Relaxed structures from a DFT study of Mo on Al's site in LaAlO3 (R-3c)

They can include metastable forms and reference structures, such as a clean host or a free molecule. Learned potentials proposed many of the starting structures, and made any amorphous part.

A periodic cell (Al15La16MoO48, charge +3), relaxed in r2SCAN with forces of up to 0.23 eV/Å left:
80
Lattice="-5.3688 3.0997 8.7405 -5.3688 -3.0997 -8.7405 0 -6.1993 8.7405" pbc="T T T"
La -5.372 -3.099 -5.34
Al -2.685 -1.55 -4.37
O -5.245 -4.643 -3.281
O -6.765 -2.427 -3.278
O -4.086 -2.221 -3.271
Al -5.37 -3.1 -2.187
La -5.357 -6.067 -1.135
O -6.667 -3.958 -1.104
O -3.986 -3.8 -1.099
La -7.942 -1.633 -1.131
O -5.457 -1.559 -1.091
La -2.809 -1.604 -1.132
Al -2.686 -4.649 0.001
Al -5.37 0 0
Mo -0.002 -0.001 0.002
O -5.182 -7.75 1.086
O -6.751 -5.564 1.063
O -4.079 -5.301 1.116
O -7.918 -3.108 1.107
La -5.367 -3.099 1.128
O -2.534 -3.056 1.054
O -9.488 -0.925 1.09
O -4.099 -0.875 1.111
O -6.811 -0.665 1.067
O -1.427 -0.603 1.102
Al -5.367 -6.157 2.215
Al -8.018 -1.573 2.214
Al -2.724 -1.568 2.215
O -6.644 -7.118 3.238
O -1.262 -2.198 3.249
O -3.969 -6.856 3.29
La -8.04 -4.635 3.292
O -5.532 -4.646 3.292
La -2.711 -4.645 3.286
O -3.959 -2.472 3.277
O -9.323 -2.444 3.282
O -6.629 -2.201 3.285
O -8.212 0.001 3.254
La -5.363 -0.026 3.286
O -2.829 -0.013 3.295
Al -5.369 -3.1 4.374
Al 0 -3.101 4.371
Al -2.684 1.55 4.371
O -7.913 -6.187 5.447
La -5.382 -6.18 5.453
O -2.531 -6.202 5.489
O -9.477 -4.002 5.493
O -4.108 -4.006 5.458
O -1.417 -3.754 5.458
O -6.782 -3.731 5.465
La -8.029 -1.556 5.454
O -5.208 -1.551 5.452
La -2.704 -1.566 5.451
O -6.769 0.656 5.453
O -4.096 0.919 5.502
Al -8.018 -4.633 6.529
Al -2.718 -4.626 6.53
Al -5.373 -0.041 6.529
O -9.313 -5.597 7.645
O -6.639 -5.323 7.63
La -5.371 -3.096 7.606
O -2.82 -3.092 7.637
O -6.661 -0.899 7.626
O -3.927 -5.537 7.673
O -1.25 -5.274 7.656
O -8.204 -3.144 7.69
O -3.988 -0.635 7.68
O -5.555 1.552 7.657
Al -2.686 -1.55 8.742
O -5.278 -4.641 9.83
O -6.752 -2.398 9.838
O -4.073 -2.243 9.846
La -7.922 -4.597 9.879
La -2.795 -4.569 9.873
La -5.383 -0.13 9.874
Al -5.37 -3.1 10.927
O -6.651 -3.978 12.016
O -3.976 -3.775 12.021
O -5.496 -1.557 12.021
La -5.37 -3.096 14.088

A periodic cell (Al15La16MoO48, charge +1, atomic moments summing to 1.8 μB), relaxed in r2SCAN with forces of up to 0.25 eV/Å left:
80
Lattice="-5.3688 3.0997 8.7405 -5.3688 -3.0997 -8.7405 0 -6.1993 8.7405" pbc="T T T"
La -5.376 -3.084 -5.414
Al -2.685 -1.55 -4.369
O -5.233 -4.639 -3.288
O -6.763 -2.43 -3.283
O -4.082 -2.207 -3.262
Al -5.365 -3.099 -2.19
La -5.365 -6.117 -1.101
O -6.661 -3.978 -1.114
O -3.976 -3.782 -1.096
La -7.995 -1.613 -1.112
O -5.491 -1.56 -1.086
La -2.741 -1.584 -1.114
Al -2.686 -4.649 0.001
Al -5.37 0 0.001
Mo -0.002 -0.001 0
O -2.504 -3.053 1.039
O -5.106 -7.637 1.136
O -6.765 -5.553 1.063
O -4.075 -5.229 1.15
O -7.875 -3.122 1.112
La -5.369 -3.101 1.112
O -9.452 -1.013 1.106
O -4.123 -0.898 1.117
O -6.806 -0.647 1.077
O -1.487 -0.577 1.167
Al -5.363 -6.154 2.213
Al -8.03 -1.573 2.207
Al -2.715 -1.561 2.209
O -6.655 -7.122 3.24
O -3.966 -6.807 3.338
La -8.053 -4.646 3.291
O -5.569 -4.644 3.298
La -2.684 -4.649 3.286
O -9.303 -2.471 3.298
O -3.95 -2.501 3.261
O -6.62 -2.172 3.287
O -1.256 -2.195 3.253
O -8.239 0.01 3.251
La -5.367 0 3.285
O -2.865 -0.027 3.327
Al -5.369 -3.1 4.372
Al -0.001 -3.1 4.371
Al -2.685 1.549 4.371
O -7.877 -6.174 5.415
O -1.436 -3.728 5.444
O -5.17 -1.556 5.444
O -6.773 0.608 5.404
La -5.377 -6.2 5.458
O -2.503 -6.209 5.491
O -9.483 -4.005 5.489
O -4.118 -4.031 5.453
O -6.79 -3.699 5.48
La -2.688 -1.553 5.455
La -8.053 -1.55 5.454
O -4.085 0.924 5.501
Al -8.024 -4.639 6.533
Al -2.71 -4.627 6.536
Al -5.376 -0.045 6.529
O -9.252 -5.621 7.577
O -6.617 -5.302 7.626
O -1.287 -5.184 7.638
La -5.367 -3.105 7.624
O -2.863 -3.079 7.632
O -6.663 -0.974 7.594
O -5.632 1.438 7.606
O -3.932 -5.556 7.665
O -8.233 -3.147 7.704
O -3.977 -0.649 7.681
Al -2.685 -1.55 8.742
O -5.246 -4.64 9.828
O -6.76 -2.416 9.835
La -5.374 -0.076 9.841
La -7.992 -4.617 9.858
La -2.744 -4.591 9.855
O -4.079 -2.222 9.856
Al -5.375 -3.102 10.932
O -6.657 -3.991 12.005
O -3.978 -3.771 12.027
O -5.506 -1.561 12.029
La -5.365 -3.113 14.158

A periodic cell (Al15La16MoO48, charge -1, atomic moments summing to 1.8 μB), relaxed in r2SCAN with forces of up to 0.20 eV/Å left:
80
Lattice="-5.3688 3.0997 8.7405 -5.3688 -3.0997 -8.7405 0 -6.1993 8.7405" pbc="T T T"
La -5.378 -3.088 -5.622
Al -2.685 -1.55 -4.369
O -5.247 -4.65 -3.283
O -6.763 -2.418 -3.287
O -4.069 -2.217 -3.265
Al -5.367 -3.099 -2.215
La -5.364 -6.138 -1.074
O -6.66 -3.977 -1.115
O -3.974 -3.773 -1.097
La -8.008 -1.589 -1.072
O -5.489 -1.552 -1.102
La -2.732 -1.564 -1.072
Al -2.685 -4.65 0.001
Al -5.37 0 0.001
Mo -0.001 0 0.001
O -6.768 -5.579 1.034
O -2.509 -3.069 1.036
O -5.068 -7.584 1.137
La -5.371 -3.103 1.098
O -9.396 -1.135 1.11
O -6.81 -0.641 1.051
O -1.641 -0.579 1.13
O -4.073 -5.197 1.164
O -7.825 -3.167 1.153
O -4.192 -0.931 1.151
Al -5.362 -6.143 2.21
Al -8.014 -1.585 2.209
Al -2.733 -1.567 2.205
O -6.662 -7.124 3.224
O -1.235 -2.193 3.224
O -8.235 0.025 3.223
La -8.086 -4.679 3.289
La -2.641 -4.663 3.292
O -5.606 -4.634 3.282
O -9.266 -2.49 3.339
O -3.926 -2.531 3.275
O -6.591 -2.127 3.292
La -5.368 0.045 3.29
O -2.885 -0.04 3.348
O -3.966 -6.774 3.36
Al -5.37 -3.1 4.371
Al -0.001 -3.1 4.371
Al -2.685 1.55 4.371
O -7.853 -6.159 5.394
O -1.473 -3.711 5.403
O -6.773 0.574 5.382
La -5.369 -6.245 5.454
O -2.502 -6.225 5.518
O -4.148 -4.073 5.451
O -9.504 -4.007 5.518
O -6.813 -3.669 5.467
O -5.134 -1.566 5.461
La -8.099 -1.536 5.451
La -2.651 -1.521 5.452
O -4.076 0.923 5.519
Al -8.006 -4.633 6.537
Al -2.725 -4.615 6.533
Al -5.377 -0.057 6.532
O -9.099 -5.62 7.613
O -6.547 -5.268 7.592
O -1.343 -5.065 7.631
La -5.369 -3.096 7.647
O -2.915 -3.033 7.589
O -6.667 -1.002 7.578
O -5.672 1.384 7.605
O -3.929 -5.558 7.692
O -8.231 -3.131 7.706
O -3.971 -0.621 7.708
Al -2.685 -1.551 8.741
La -8.01 -4.635 9.812
O -5.252 -4.648 9.844
La -2.732 -4.611 9.813
O -6.766 -2.427 9.841
La -5.376 -0.061 9.816
O -4.08 -2.223 9.857
Al -5.372 -3.101 10.957
O -6.671 -3.983 12.007
O -3.976 -3.781 12.029
O -5.492 -1.55 12.026
La -5.359 -3.113 14.364

A periodic cell (Al15La16MoO48, charge -3), relaxed in r2SCAN with forces of up to 0.11 eV/Å left:
80
Lattice="-5.3688 3.0997 8.7405 -5.3688 -3.0997 -8.7405 0 -6.1993 8.7405" pbc="T T T"
La -5.376 -3.091 -5.686
O -5.252 -4.645 -3.308
O -6.754 -2.413 -3.312
O -4.067 -2.225 -3.285
Al -5.366 -3.099 -2.221
La -5.372 -6.22 -1.063
O -6.669 -3.967 -1.134
O -3.984 -3.785 -1.107
La -8.059 -1.553 -1.058
O -5.479 -1.556 -1.111
La -2.676 -1.523 -1.061
O -6.771 -5.56 1.018
O -2.51 -3.079 1.014
O -6.789 -0.639 1.04
O -5.076 -7.566 1.095
O -7.818 -3.167 1.148
La -5.366 -3.101 1.064
O -9.375 -1.115 1.086
O -4.192 -0.932 1.144
O -1.639 -0.595 1.105
O -4.07 -5.185 1.168
Al -5.363 -6.143 2.191
Al -8.01 -1.581 2.191
Al -2.731 -1.57 2.187
O -6.66 -7.14 3.195
O -3.919 -2.557 3.241
O -1.232 -2.188 3.208
O -8.245 0.024 3.211
La -8.116 -4.694 3.278
La -2.615 -4.683 3.28
O -5.632 -4.64 3.266
O -9.259 -2.488 3.332
O -6.581 -2.113 3.269
La -5.375 0.078 3.275
O -3.975 -6.774 3.353
O -2.893 -0.054 3.353
Al -5.367 -3.099 4.344
O -7.836 -6.149 5.365
O -4.154 -4.081 5.415
O -1.477 -3.707 5.388
O -6.814 -3.644 5.44
O -5.106 -1.561 5.419
La -8.113 -1.527 5.448
O -6.769 0.567 5.363
La -5.357 -6.263 5.455
O -2.518 -6.219 5.515
O -9.487 -3.994 5.521
La -2.636 -1.508 5.45
O -4.07 0.918 5.536
Al -7.969 -4.614 6.524
Al -2.754 -4.597 6.521
Al -5.381 -0.093 6.522
O -6.486 -5.251 7.54
O -2.953 -2.993 7.542
O -6.682 -1.077 7.515
La -5.366 -3.101 7.644
O -8.922 -5.576 7.698
O -3.955 -5.542 7.672
O -1.472 -4.968 7.718
O -8.216 -3.122 7.699
O -3.978 -0.648 7.699
O -5.734 1.205 7.708
Al -5.362 -6.196 8.724
Al -8.055 -1.556 8.722
Al -2.689 -1.544 8.724
La -8.044 -4.661 9.779
O -5.251 -4.643 9.832
La -2.695 -4.627 9.78
O -6.757 -2.417 9.827
La -5.372 -0.009 9.786
O -4.073 -2.227 9.852
Al -5.372 -3.101 10.96
O -6.69 -3.984 11.979
O -3.965 -3.798 12.004
O -5.487 -1.534 12.001
Al -8.048 -4.646 13.103
Al -2.69 -4.647 13.103
Al -5.367 -0.008 13.104
La -5.352 -3.108 14.615
Mo -5.364 -3.1 17.352

A periodic cell (Al15La16MoO48, charge -2, atomic moments summing to 0.9 μB), relaxed in r2SCAN with forces of up to 0.20 eV/Å left:
80
Lattice="-5.3688 3.0997 8.7405 -5.3688 -3.0997 -8.7405 0 -6.1993 8.7405" pbc="T T T"
La -5.378 -3.078 -5.686
O -5.237 -4.652 -3.303
O -6.742 -2.415 -3.308
O -4.049 -2.222 -3.259
Al -5.353 -3.113 -2.222
La -5.392 -6.237 -1.052
O -6.665 -3.982 -1.137
O -3.971 -3.782 -1.102
La -7.998 -1.594 -1.078
O -5.48 -1.568 -1.104
La -2.694 -1.514 -1.058
O -6.771 -5.561 1.027
O -2.498 -3.046 1.004
O -5.094 -7.567 1.121
O -7.816 -3.163 1.138
La -5.359 -3.101 1.076
O -9.314 -1.098 1.065
O -4.187 -0.922 1.138
O -6.765 -0.641 1.066
O -1.669 -0.53 1.118
O -4.065 -5.18 1.18
Al -5.366 -6.141 2.203
Al -7.998 -1.582 2.199
Al -2.731 -1.557 2.191
O -6.681 -7.13 3.197
O -3.926 -2.542 3.243
O -1.234 -2.181 3.209
O -8.234 0.025 3.221
La -8.097 -4.681 3.278
La -2.631 -4.67 3.277
O -5.621 -4.642 3.28
O -9.268 -2.491 3.318
O -6.592 -2.13 3.287
La -5.373 0.053 3.277
O -3.982 -6.781 3.361
O -2.898 -0.048 3.356
Al -5.369 -3.099 4.359
La -5.361 -6.253 5.449
O -7.834 -6.15 5.359
O -4.144 -4.068 5.429
O -1.466 -3.712 5.406
O -5.115 -1.558 5.44
La -8.104 -1.532 5.445
La -2.638 -1.52 5.443
O -6.756 0.582 5.36
O -2.501 -6.224 5.502
O -9.502 -4.019 5.514
O -6.81 -3.657 5.475
O -4.054 0.926 5.523
Al -8.002 -4.642 6.529
Al -2.744 -4.616 6.522
Al -5.371 -0.06 6.517
O -6.675 -1.018 7.54
O -9.049 -5.677 7.604
O -6.545 -5.274 7.58
La -5.38 -3.096 7.648
O -2.927 -3.032 7.579
O -5.642 1.364 7.601
O -3.976 -5.557 7.652
O -1.44 -5.097 7.666
O -8.24 -3.154 7.717
O -3.968 -0.637 7.695
Al -5.368 -6.2 8.729
Al -8.053 -1.551 8.731
Al -2.685 -1.55 8.73
La -8.047 -4.684 9.777
O -5.26 -4.635 9.827
La -2.738 -4.608 9.796
O -6.767 -2.418 9.825
La -5.353 0.033 9.774
O -4.073 -2.214 9.86
Al -5.384 -3.087 10.944
O -6.688 -3.981 11.977
O -3.992 -3.785 12.025
O -5.498 -1.547 12.023
Al -8.052 -4.648 13.101
Al -2.685 -4.649 13.101
Al -5.368 -0.001 13.102
La -5.354 -3.122 14.42
Mo -5.365 -3.095 17.462

A periodic cell (Al15La16MoO48, atomic moments summing to 2.7 μB), relaxed in r2SCAN:
80
Lattice="-5.3688 3.0997 8.7405 -5.3688 -3.0997 -8.7405 0 -6.1993 8.7405" pbc="T T T"
La -5.372 -3.096 -5.452
Al -2.685 -1.55 -4.369
O -5.227 -4.637 -3.289
O -6.764 -2.429 -3.283
O -4.079 -2.201 -3.252
Al -5.369 -3.1 -2.189
La -5.368 -6.151 -1.096
O -6.659 -3.993 -1.118
O -3.975 -3.771 -1.088
La -8.014 -1.58 -1.09
O -5.506 -1.563 -1.082
La -2.731 -1.566 -1.095
Al -2.685 -4.649 0.001
Al -5.37 0 0.001
Mo -0.001 0 0.001
O -6.765 -5.578 1.049
O -2.496 -3.06 1.039
O -5.077 -7.638 1.144
O -7.844 -3.136 1.123
La -5.366 -3.101 1.106
O -9.434 -1.06 1.146
O -4.148 -0.913 1.126
O -6.802 -0.632 1.081
O -4.073 -5.217 1.16
O -1.548 -0.563 1.196
Al -5.362 -6.164 2.209
Al -8.027 -1.574 2.21
Al -2.717 -1.56 2.21
O -6.658 -7.148 3.221
O -3.967 -6.797 3.349
La -8.069 -4.657 3.283
O -5.592 -4.652 3.296
La -2.669 -4.656 3.287
O -9.286 -2.491 3.317
O -3.943 -2.521 3.259
O -6.612 -2.157 3.292
O -1.246 -2.195 3.252
O -8.243 0.012 3.258
La -5.372 0.016 3.281
O -2.895 -0.042 3.359
Al -5.369 -3.1 4.372
Al -0.001 -3.1 4.371
Al -2.685 1.549 4.371
O -7.845 -6.158 5.383
O -4.127 -4.044 5.449
O -1.453 -3.708 5.426
O -5.148 -1.548 5.446
O -6.772 0.598 5.394
La -5.369 -6.215 5.461
O -2.497 -6.212 5.484
O -9.493 -4.004 5.491
O -6.797 -3.678 5.483
La -8.069 -1.542 5.456
La -2.672 -1.543 5.459
O -4.081 0.948 5.521
Al -8.022 -4.64 6.532
Al -2.712 -4.625 6.533
Al -5.378 -0.035 6.533
O -9.191 -5.637 7.546
O -6.591 -5.287 7.616
O -1.305 -5.14 7.597
La -5.371 -3.1 7.635
O -2.895 -3.064 7.619
O -6.666 -0.983 7.583
O -5.661 1.439 7.599
O -3.937 -5.569 7.661
O -8.242 -3.14 7.703
O -3.974 -0.622 7.694
Al -2.685 -1.55 8.741
La -8.007 -4.636 9.837
O -5.233 -4.637 9.824
La -2.725 -4.622 9.833
O -6.764 -2.428 9.83
La -5.37 -0.048 9.839
O -4.08 -2.207 9.86
Al -5.37 -3.1 10.932
O -6.661 -3.998 11.994
O -3.976 -3.771 12.026
O -5.513 -1.562 12.031
La -5.368 -3.103 14.195

A periodic cell (Al15La16MoO48, charge +2, atomic moments summing to 0.9 μB), relaxed in r2SCAN with forces of up to 0.17 eV/Å left:
80
Lattice="-5.3688 3.0997 8.7405 -5.3688 -3.0997 -8.7405 0 -6.1993 8.7405" pbc="T T T"
La -5.383 -3.093 -5.375
Al -2.686 -1.553 -4.372
O -5.24 -4.641 -3.29
O -6.764 -2.426 -3.278
O -4.082 -2.215 -3.263
Al -5.367 -3.101 -2.189
La -5.348 -6.09 -1.116
O -6.664 -3.978 -1.113
O -3.983 -3.801 -1.101
La -7.969 -1.614 -1.135
O -5.476 -1.567 -1.084
La -2.777 -1.602 -1.117
Al -2.686 -4.653 0
Al -5.37 -0.004 -0.001
Mo -0.001 -0.001 0
O -2.525 -3.059 1.041
O -5.139 -7.681 1.091
O -6.759 -5.548 1.069
O -4.076 -5.256 1.139
O -7.913 -3.098 1.091
La -5.374 -3.103 1.116
O -9.494 -0.937 1.091
O -4.128 -0.891 1.126
O -6.823 -0.648 1.067
O -1.477 -0.582 1.163
Al -5.366 -6.165 2.208
Al -8.026 -1.572 2.208
Al -2.72 -1.565 2.21
O -6.654 -7.131 3.232
O -8.231 0 3.248
O -3.969 -6.835 3.31
O -5.553 -4.654 3.3
La -2.692 -4.654 3.287
La -8.05 -4.641 3.284
O -9.325 -2.456 3.27
O -3.957 -2.499 3.263
O -6.629 -2.193 3.277
O -1.269 -2.21 3.259
La -5.367 -0.012 3.291
O -2.858 -0.032 3.332
Al -5.37 -3.102 4.37
Al -2.686 1.547 4.369
O -7.881 -6.173 5.407
La -5.373 -6.199 5.45
La -8.044 -1.553 5.45
O -5.188 -1.55 5.439
O -6.772 0.631 5.428
O -2.509 -6.206 5.49
O -9.471 -3.994 5.481
O -4.112 -4.016 5.46
O -6.783 -3.709 5.474
O -1.416 -3.749 5.469
La -2.696 -1.564 5.457
O -4.087 0.927 5.507
Al -8.02 -4.641 6.529
Al -2.714 -4.634 6.531
Al -5.375 -0.04 6.531
O -9.262 -5.625 7.576
O -6.612 -5.314 7.613
O -1.247 -5.27 7.647
La -5.366 -3.099 7.62
O -2.827 -3.107 7.647
O -6.666 -0.949 7.6
O -5.602 1.477 7.649
O -3.918 -5.557 7.672
O -8.215 -3.146 7.697
O -3.981 -0.654 7.67
Al -2.686 -1.553 8.74
O -5.265 -4.64 9.822
O -6.757 -2.408 9.837
La -7.967 -4.605 9.856
La -2.767 -4.591 9.874
O -4.077 -2.23 9.851
La -5.391 -0.121 9.856
Al -5.374 -3.104 10.928
O -6.658 -3.993 12.001
O -3.978 -3.781 12.015
O -5.502 -1.566 12.029
Al -5.37 -0.004 13.109
La -5.357 -3.109 14.11

A periodic cell (Al15La16MoO48, charge -3), relaxed in r2SCAN with forces of up to 0.15 eV/Å left:
80
Lattice="-5.3688 3.0997 8.7405 -5.3688 -3.0997 -8.7405 0 -6.1993 8.7405" pbc="T T T"
La -5.38 -3.093 -5.821
Al -2.685 -1.55 -4.369
O -5.256 -4.656 -3.283
O -6.76 -2.404 -3.29
O -4.055 -2.224 -3.26
Al -5.367 -3.099 -2.222
O -6.67 -3.968 -1.124
O -3.982 -3.783 -1.097
O -5.483 -1.552 -1.106
La -5.361 -6.198 -1.049
La -8.051 -1.566 -1.043
La -2.691 -1.532 -1.037
Al -2.685 -4.65 0.001
Al -5.37 0 0.001
Mo -0.001 0 0.001
O -6.765 -5.555 1.027
O -2.52 -3.081 1.028
O -5.036 -7.478 1.06
La -5.37 -3.102 1.075
O -9.317 -1.184 1.052
O -6.787 -0.648 1.053
O -1.74 -0.611 1.067
O -4.062 -5.153 1.2
O -7.804 -3.187 1.175
O -4.227 -0.942 1.176
Al -5.36 -6.124 2.206
Al -7.997 -1.593 2.207
Al -2.752 -1.579 2.202
O -6.663 -7.135 3.197
O -1.237 -2.19 3.21
O -8.238 0.026 3.211
La -8.107 -4.696 3.287
La -2.615 -4.674 3.291
O -5.63 -4.639 3.291
O -3.921 -2.554 3.272
O -9.259 -2.493 3.345
O -6.582 -2.113 3.295
La -5.379 0.072 3.286
O -3.972 -6.769 3.368
O -2.898 -0.052 3.365
Al -5.37 -3.1 4.37
Al -0.001 -3.1 4.371
Al -2.685 1.55 4.372
O -7.838 -6.148 5.378
O -4.158 -4.084 5.448
O -1.48 -3.708 5.397
La -8.125 -1.528 5.45
O -6.768 0.568 5.374
La -5.358 -6.27 5.459
O -2.499 -6.226 5.531
O -9.503 -4.01 5.532
O -6.818 -3.645 5.471
O -5.108 -1.562 5.452
La -2.628 -1.504 5.456
O -4.075 0.933 5.547
Al -7.987 -4.621 6.54
Al -2.743 -4.607 6.535
Al -5.379 -0.077 6.537
O -6.679 -1.046 7.541
O -6.512 -5.256 7.567
O -2.937 -3.013 7.566
O -9 -5.589 7.674
O -3.952 -5.55 7.69
O -1.422 -5.018 7.689
O -8.222 -3.119 7.713
La -5.372 -3.096 7.669
O -3.974 -0.645 7.716
O -5.704 1.277 7.682
Al -2.685 -1.55 8.741
La -8.053 -4.667 9.778
O -5.258 -4.648 9.849
La -2.688 -4.633 9.784
O -6.758 -2.418 9.841
La -5.381 -0.003 9.791
O -4.068 -2.231 9.867
Al -5.372 -3.1 10.965
O -6.684 -3.977 12.001
O -3.978 -3.796 12.031
O -5.482 -1.544 12.026
La -5.355 -3.109 14.561

A periodic cell (Al39La40MoO120, charge +3), relaxed in r2SCAN:
200
Lattice="-2.6844 -4.6495 13.1107 8.0532 7.7492 8.7405 -13.4219 1.5498 4.3702" pbc="T T T"
Mo 0 0 0.001
La -5.386 -0.003 3.293
O -2.838 -0.006 3.274
O -1.259 2.171 3.251
O 1.414 2.456 3.267
La -0.001 0 3.424
Al -2.689 1.547 4.373
Al -8.051 1.553 4.369
O -9.501 0.903 5.444
O -2.522 3.101 5.449
O -6.799 0.645 5.471
O -1.416 0.639 5.465
O -4.106 0.908 5.461
O 1.259 0.905 5.46
O -7.928 3.104 5.466
La -5.369 3.098 5.467
La -0.004 3.114 5.481
O 2.832 3.1 5.453
Al 2.663 4.636 6.546
Al -5.369 0 6.556
Al 0 0.001 6.582
Al -2.684 4.65 6.556
O -3.946 -0.648 7.647
O -10.909 1.551 7.624
La -2.688 1.55 7.643
O -9.322 3.745 7.639
O -3.951 3.736 7.634
O 1.409 3.746 7.641
O -6.635 3.998 7.649
O 4.089 3.987 7.644
La 5.239 6.14 7.601
O -6.631 -0.91 7.651
O -1.26 -0.916 7.661
O -9.305 -0.638 7.652
La -8.032 1.543 7.658
O -5.52 1.544 7.651
O -0.154 1.548 7.653
O -1.271 4.005 7.652
Al -8.053 -1.55 8.741
Al -2.683 -1.548 8.742
Al -10.74 3.103 8.741
Al -5.362 3.096 8.735
Al 0.001 3.1 8.739
O -4.103 -2.196 9.842
O -13.272 0.007 9.831
La -10.724 -0.003 9.849
O -7.898 0 9.835
La -5.377 0.009 9.82
O -2.532 -0.001 9.844
La 0.017 0.025 9.823
O -9.471 2.193 9.821
O -4.095 2.193 9.822
O 1.277 2.203 9.826
O -6.78 2.452 9.836
O -1.408 2.453 9.837
La -8.057 4.632 9.824
O -5.201 4.641 9.822
La -2.673 4.632 9.812
O 0.148 4.647 9.833
La 2.668 4.634 9.842
O -1.416 6.848 9.841
O 3.96 6.845 9.836
O 1.271 7.097 9.824
O 6.624 7.144 9.834
O -1.43 -2.473 9.861
Al -5.407 -3.075 10.895
Al -8.053 1.55 10.927
Al -2.684 1.577 10.916
Al 2.685 1.55 10.926
Al -5.369 6.152 10.893
Al 0.022 6.187 10.915
Al 5.327 6.176 10.958
O -3.928 -3.718 12.02
O -5.513 -1.555 12.017
O -0.169 -1.576 12.039
La -13.405 -1.543 12.003
O -10.884 -1.549 12.022
La -8.068 -1.535 12.008
La -2.671 -1.407 11.972
O -9.322 0.644 12.011
O 1.403 0.634 12.004
O -3.96 0.669 12.015
O -11.999 0.909 12.015
O -6.64 0.901 12.027
O -1.286 0.891 12.023
La -10.73 3.102 12.021
O -8.203 3.097 12.021
La -5.371 3.078 12.006
O -2.836 3.117 12.007
La 0 3.1 12.022
O 2.523 3.089 12.027
O -6.634 5.296 12.011
O -1.276 5.32 12.015
O 4.098 5.272 12.022
O 1.417 5.544 12.017
O -3.969 5.582 12.036
La -2.567 7.667 11.97
O -0.127 7.748 12.012
O -5.557 7.754 12.025
Al -10.734 0.01 13.111
Al -5.371 0.001 13.113
Al 0 0.006 13.114
Al -8.053 4.645 13.108
Al -2.682 4.649 13.11
Al 2.681 4.64 13.112
La -10.72 -3.097 14.188
O -7.927 -3.098 14.21
O -2.496 -3.104 14.197
O -9.47 -0.894 14.205
O -4.083 -0.931 14.186
O -6.777 -0.669 14.207
O -12.151 -0.621 14.2
O -1.419 -0.645 14.212
O -5.217 1.534 14.215
La 2.679 1.548 14.203
O -10.576 1.562 14.196
La -8.053 1.551 14.201
La -2.681 1.572 14.216
O 0.15 1.553 14.201
O -1.413 3.749 14.195
O 3.947 3.742 14.207
O -6.767 3.759 14.2
O -9.455 4.017 14.219
O -4.093 3.982 14.207
O 1.269 4.005 14.212
La -5.382 6.056 14.25
O -7.884 6.227 14.183
O -2.54 6.205 14.205
La 0.014 6.181 14.213
O 2.831 6.199 14.2
La 5.353 6.193 14.22
O -4.126 8.368 14.202
La -5.486 -3.017 14.253
Al -13.38 -1.525 15.264
Al -8.075 -1.537 15.307
Al -2.684 -1.503 15.33
Al -5.369 3.073 15.306
Al 0 3.1 15.296
Al -2.646 7.725 15.327
O -14.677 -2.493 16.389
O -9.324 -2.447 16.398
O -12.012 -2.195 16.386
O -6.637 -2.198 16.382
La -10.721 0.015 16.38
O -8.201 0.004 16.39
La -5.38 0.018 16.41
O -2.852 0.009 16.4
La 0.005 0.017 16.399
O -6.644 2.198 16.386
O -1.273 2.197 16.386
O -9.33 2.448 16.396
O -3.958 2.457 16.4
O 1.418 2.457 16.401
La -8.069 4.626 16.398
La -2.677 4.641 16.403
O 5.219 4.643 16.392
O -5.52 4.652 16.379
O -0.156 4.65 16.387
La 2.671 4.653 16.373
O -3.95 6.846 16.381
O -6.624 7.123 16.362
Al 2.688 1.547 17.482
Al -8.054 1.55 17.484
Al -2.692 1.554 17.488
Al -5.37 6.198 17.48
La -13.291 -1.49 18.62
O -6.782 0.646 18.571
O -12.141 0.664 18.578
O -1.418 0.652 18.573
O -9.462 0.904 18.582
O -4.103 0.915 18.588
O 1.27 0.904 18.583
O -7.899 3.102 18.57
La -5.365 3.1 18.579
O -2.533 3.106 18.572
La -0.022 3.104 18.562
O 2.856 3.099 18.599
O -4.108 5.298 18.576
O 1.252 5.287 18.569
O -6.793 5.567 18.562
O -1.423 5.56 18.571
Al -8.053 4.649 19.64
Al -10.716 0.014 19.676
Al -2.685 4.65 19.667
La -8.049 1.535 20.742
O -10.884 1.549 20.769
O -5.531 1.55 20.774
O -0.125 1.546 20.756
La -2.683 1.552 20.756
O -9.312 3.745 20.762
O -3.948 3.742 20.761
O 1.448 3.746 20.778
O -6.637 4.012 20.758
O -1.254 4.003 20.751
Al -5.364 3.103 21.85
Al -0.002 3.097 21.853
La -8.052 4.649 22.799
O -5.215 4.657 22.948
O -9.467 2.194 22.955
O -6.794 2.48 22.972
